{"compound": "NaCa4AsO3", "space_group": "P-6m2", "method": "PBE0@PBE", "theoretical band gap [eV]": 2.3}
{"compound": "InAl2BN4", "space_group": "Pm", "method": "r²SCAN", "theoretical band gap [eV]": 2.6}
{"compound": "Hf2CSi", "space_group": "Pmmn", "method": "LAK", "theoretical band gap [eV]": 0.0}
{"compound": "CaInNH2", "space_group": "P-6m2", "system": "under 2 GPa", "method": "LDA", "theoretical band gap [eV]": 0.4}
{"compound": "Cd2SeSO8", "space_group": "Amm2", "system": "in the Cu2SeSO8 lattice", "method": "mBJ", "theoretical band gap [eV]": 5.2}
{"compound": "Mg4HfSiO8", "space_group": "F-43m", "method": "PBE0+D3(BJ)-ATM", "theoretical band gap [eV]": 6.9}
{"compound": "GeGaSbTe4", "system": "nanosheet, both in-plane lattice constants changed by +2.4%", "method": "RPBE+SOC", "remark": "doubtful: the gap is so narrow that the bands may be crossed or inverted", "theoretical band gap [eV]": 0.1}
{"compound": "MgZnO2", "space_group": "Pmn21", "system": "+0.5% biaxial strain in the (001) plane", "method": "PBE+D3(BJ)", "theoretical band gap [eV]": 1.8, "measured": "MgZnO2 (alloy, P63mc): band gap 4.5 eV (film)"}
{"compound": "Ga2PBr", "space_group": "R3m", "method": "rev-vdW-DF2", "theoretical band gap [eV]": 1.3}
{"compound": "Ga5P2As2Sb", "space_group": "Cm", "system": "-4.5% biaxial strain parallel to (001)", "method": "HSE06@PBE", "theoretical band gap [eV]": 0.8}
{"compound": "MgCdZnO3", "space_group": "Cm", "system": "under 12 GPa", "method": "GGA-PBEsol", "theoretical band gap [eV]": 0.9}
{"compound": "BiSbSe3", "space_group": "Cc", "system": "+2% biaxial strain in the (100) plane", "method": "GGA-PBE", "theoretical band gap [eV]": 0.7}
{"compound": "PdAuBi4Sb4", "space_group": "C222", "method": "GGA-PBE", "theoretical band gap [eV]": 0.0}
{"compound": "ZrSiC2", "space_group": "P3m1", "method": "HSEsol", "theoretical band gap [eV]": 1.3}
{"compound": "Mg2ZnO3", "space_group": "P-3m1", "method": "GW (G0W0 from PBE)", "theoretical band gap [eV]": 5.0}
{"compound": "Sr2InTaN4", "space_group": "C2/m", "method": "PBE0@PBE", "theoretical band gap [eV]": 2.2}